compound	space group	experiment	method	result
orthorhombic ZnThSe3	Cmcm	-	DFT-r2SCAN	magnetic moment per atom 0.00 μ_B/atom
hexagonal KTa3S6	P-62m	-	DFT-r2SCAN	volume 23.9 A^3/atom
cubic Cu6Ge4Si6P12S	I-43m	-	r2SCAN+rVV10	volume 17.6 A^3/atom
monoclinic Cs2SnS3	C2/m	-	r2SCAN+rVV10	magnetic moment per atom 0.00 μ_B/atom
monoclinic Ti4Os5Ge	P21/m	-	DFT-r2SCAN	magnetic moment per atom 0.00 μ_B/atom
cubic DyMgNi4	F-43m	-	DFT-r2SCAN	volume 13.8 A^3/atom
monoclinic Cs3LuH6	C2/m	-	DFT-HSE06	ΔE_f -0.32 eV/atom
monoclinic TaWB2	C2/m	Ta0.5W0.5B (alloy, Cmcm): bulk modulus 337 GPa (radial X-ray diffraction in a diamond-anvil cell)	DFT-PBEsol	bulk modulus B 331 GPa